Calculated properties

DFT (PBEsol) gives KF [Fm-3m] a G_VRH of 18.33 GPa, a Young's modulus E in the Hill approximation of 46.60 GPa, a single-crystal elastic constant C11 of 71.80 GPa, a single-crystal elastic constant C12 of 14.94 GPa and a single-crystal elastic constant C44 of 13.57 GPa. In the lab, it shows a shear modulus of 16 GPa, a Young's modulus of 41 GPa, a C11 of 65.8 GPa (rock salt, single crystal), a C12 of 15.2 GPa (single crystal, 300 K) and a C44 of 12.5 GPa (cubic, single crystal, 298 K).
PET-OMAD-S (machine-learned potential) gives ZrTa2B6 [R-3m] a G_VRH of 195.8 GPa, a Young's modulus E in the Hill approximation of 468.6 GPa, a highest Gamma-point phonon wavenumber of the calculated cell of 806.9 1/cm, a mixing energy relative to ZrB2 and TaB2 in the P6/mmm structure of -18.27 meV atom⁻¹, a Poisson's ratio νH in the Hill approximation of 0.197 and a longitudinal acoustic velocity (polycrystalline average) of 7.111 km s⁻¹.
PET-MAD-S 1.6 (machine-learned potential) gives Cu3TaS4 (copper tantalum sulfide) [I-42m] a G_VRH of 20.10 GPa, a Young's modulus E in the Hill approximation of 55.78 GPa, a single-crystal elastic constant C11 of 100.2 GPa, a single-crystal elastic constant C12 of 74.27 GPa, a single-crystal elastic constant C13 of 73.35 GPa and a single-crystal elastic constant C33 of 100.3 GPa.
DFT (PBEsol) predicts that NaO4Re [I41/a] has a G_VRH of 13.51 GPa, a Young's modulus E in the Hill approximation of 35.05 GPa, a single-crystal elastic constant C11 of 50.03 GPa, a single-crystal elastic constant C12 of 11.63 GPa and a single-crystal elastic constant C13 of 21.47 GPa.
DFT (PBEsol) gives BeHg3Te4 [P-43m] a G_VRH of 17.57 GPa, a Young's modulus E in the Hill approximation of 46.76 GPa, a highest Gamma-point phonon wavenumber of the calculated cell of 404.5 1/cm, a mixing energy relative to HgTe and BeTe in the F-43m structure of 31.88 meV atom⁻¹, a Poisson's ratio νH in the Hill approximation of 0.331 and a longitudinal acoustic velocity (polycrystalline average) of 3.041 km s⁻¹.
PET-OMAD-S (machine-learned potential) predicts that delafossite YCuO2 [R-3m] has a G_VRH of 54.25 GPa, a Young's modulus E in the Hill approximation of 142.0 GPa, a single-crystal elastic constant C11 of 195.4 GPa, a single-crystal elastic constant C12 of 56.85 GPa, a single-crystal elastic constant C13 of 89.05 GPa and a single-crystal elastic constant C33 of 285.3 GPa.
PET-OMAD-S (machine-learned potential) predicts that BaSe3 (barium triselenide) [P-421m] has a G_VRH of 21.84 GPa, a Young's modulus E in the Hill approximation of 54.11 GPa, a single-crystal elastic constant C11 of 56.95 GPa, a single-crystal elastic constant C12 of 34.26 GPa, a single-crystal elastic constant C13 of 20.59 GPa and a single-crystal elastic constant C33 of 49.93 GPa.
PET-OMAD-S (machine-learned potential) gives MgGa2GeN4 [I-4] a G_VRH of 92.31 GPa, a Young's modulus E in the Hill approximation of 233.9 GPa, a single-crystal elastic constant C11 of 239.2 GPa, a single-crystal elastic constant C12 of 130.8 GPa, a single-crystal elastic constant C13 of 129.5 GPa and a single-crystal elastic constant C33 of 249.3 GPa.
DFT (PBEsol) predicts that wurtzite MgO [P63mc] has a G_VRH of 41.05 GPa, a Young's modulus E in the Hill approximation of 109.8 GPa, a single-crystal elastic constant C11 of 190.9 GPa, a single-crystal elastic constant C12 of 102.2 GPa and a single-crystal elastic constant C13 of 97.56 GPa. As measured, MgO (Fm-3m) has a shear modulus of 131 GPa. As measured, MgO (cubic, Fm-3m) has a Young's modulus of 320 GPa.
PET-OMAD-S (machine-learned potential) gives perovskite-type LaRh3B a G_VRH of 58.76 GPa, a Young's modulus E in the Hill approximation of 157.3 GPa, a single-crystal elastic constant C11 of 272.1 GPa, a single-crystal elastic constant C12 of 107.6 GPa, a single-crystal elastic constant C44 of 46.78 GPa and a Poisson's ratio νH in the Hill approximation of 0.339.
PET-OMat-S (machine-learned potential) predicts that Mo3Ru2Al [P4/mmm] has a G_VRH of 90.42 GPa, a Young's modulus E in the Hill approximation of 239.5 GPa, a single-crystal elastic constant C11 of 397.9 GPa, a single-crystal elastic constant C12 of 97.60 GPa, a single-crystal elastic constant C13 of 199.3 GPa and a single-crystal elastic constant C33 of 260.8 GPa.
PET-OMAD-S (machine-learned potential) predicts that K4ICl3 [Pm-3m] has a G_VRH of 8.46 GPa, a Young's modulus E in the Hill approximation of 21.63 GPa, a highest Gamma-point phonon wavenumber of the calculated cell of 176.1 1/cm, a mixing energy relative to KCl and KI in the Fm-3m structure of 41.49 meV atom⁻¹, a Poisson's ratio νH in the Hill approximation of 0.279 and a longitudinal acoustic velocity (polycrystalline average) of 3.416 km s⁻¹.